Simulation summary

PBEsol predicts that ThB6 (Pm-3m) (+1.6% biaxial strain in the (001) plane) has a minimum optical phonon frequency ω_min at the Γ point (imaginary modes negative) of 163.6 cm-1.
PW91 gives PbHfSrBaO6 (F-43m, cubic) (remark: doubtful) an orientationally averaged effective hole mass (harmonic average) of 1.310 mₑ.
r²SCAN predicts that NiCoGe2Si2 (R-3m, rhombohedral) (shear strain of +3.38% between the [1-100] and [0001] directions) has an average DOS within approximately ±0.2 eV of the Fermi level of 0.184 states/eV per atom.
PBEsol gives Ba2MnMoO6 (Fm-3m) a unit-cell parameter a of 8.022 Å, a mass density of 6.709 g/cc, an average nearest-neighbor distance ⟨d_NN⟩ of 2.143 Å, a d_min(Mn–first shell) of 2.054 Å and a longest Mn–X distance (X = first-shell neighbor) of 2.054 Å. Measurements on it find a = 8.168 Å (diffraction).
r2SCAN+rVV10 gives W4S7Se (P3m1, trigonal) (biaxial ε_∥ = +0.8%, (0001) plane) a volume per atom of 18.6 Å³ per atom.
r²SCAN gives Al2In3P5 (R3m, rhombohedral) a volume per atom of 23.6 Å³ per atom.
PBEsol gives RuCoSi4 (R-3m) a volume per atom of 13.6 Å³ per atom.
LDA gives MgGeN2 (R-3m, rhombohedral) a computed energy band gap of 2.27 eV. Experiment gives MgGeN2 (Pna21) a band gap of 4.28 eV (film, optical transmittance).
PW91 gives Nb2PbLi2O7 (I4/mmm, tetragonal) a computed direct band gap of 2.058 eV.
PBE gives GaInS2 (I222, orthorhombic) (remark: doubtful: the gap is so narrow that the bands may be inverted) an orientationally averaged effective hole mass (harmonic average) of 0.522 mₑ.
PBE gives Sn7Ir5 (I4mm, tetragonal) (uniaxial [001] strain of +3%) a strain averaged over the two transverse directions of -0.701 %.
PBE predicts that ErFe10Si2 (Immm) has a volume per atom of 12.5 Å³ per atom.
Stillinger-Weber (force field) gives Hg4S2SeTe (P3m1, trigonal) a bulk modulus K of 55 GPa.
LDA gives AgSb2Au (Cmmm) (at 4.5 GPa) a unit-cell parameter a of 3.052 Å, a cell parameter along the b axis of 5.473 Å, a unit cell dimension c of 9.816 Å, a mass density of 11.11 g/cc, an average nearest-neighbor distance ⟨d_NN⟩ of 2.886 Å and a d_min(Au–first shell) of 2.883 Å.
PBE predicts that Cd2Zr (I4/mmm, tetragonal) (biaxial ε_∥ = -3%, (001) plane) has a minimum optical phonon frequency ω_min at the Γ point (imaginary modes negative) of 80.34 cm-1.
PBEsol predicts that TiZrSr2O6 (Pmm2, orthorhombic) has a computed direct band gap of 2.902 eV.
Tersoff (force field) gives C (P43212, tetragonal) a v_t (polycrystal) of 8.489 km s⁻¹ and a Debye temperature (elastic) of 1548 K. In the lab, C (cubic, Fd-3m) shows a transverse speed of sound of 12.304 km/s (0 K). In the lab, C (diamond) shows a Debye temperature of 2230 K (calorimetric, from low-temperature T^3 law).
rev-vdW-DF2 gives MoWS2Se2 (P3m1, trigonal) a volume per atom of 19.1 Å³ per atom.
PBE predicts that 24R-SiC (R3m) (+1.5% uniaxial strain along [11-20]) has a CBM effective mass of 0.43 mₑ. Experimentally, unstrained SiC (phase not stated) has an electron mass of 0.6 m_e.
PBE gives Ru2Mg3 (P4132, cubic) (biaxial ε_∥ = +1%, (001) plane) a mass density of 5.386 g/cc, an average nearest-neighbor distance ⟨d_NN⟩ of 2.709 Å, a d_min(Ru–first shell) of 2.552 Å, a longest Ru–X distance (X = first-shell neighbor) of 2.992 Å and a perpendicular strain ε_⊥ along the (001) normal of -0.977 %.
LDA gives AlSiGeNbO8 (I-4m2) a minimum optical phonon frequency ω_min at the Γ point (imaginary modes negative) of 111.1 cm-1.
PBE+D3 predicts that K4Cl3Br (R-3m, rhombohedral) (biaxial ε_∥ = +1%, (0001) plane) has a volume per atom of 34.4 Å³ per atom.
PET-OMat-S (machine-learned potential) gives V2HfH4 (I41/a, tetragonal) (ε_biax = -1.5% in the (001) plane, all other strains zero) a strain energy of 4.421 meV/atom and an average in-plane stress (σ_xx + σ_yy)/2 (tensile > 0) of -6.057 GPa.
Stillinger-Weber (force field) gives Zn2SeTe (P-4m2, tetragonal) (uniaxial [110] strain of +1%) a strain energy of 0.516 meV/atom and a tension-positive uniaxial stress of 0.652 GPa.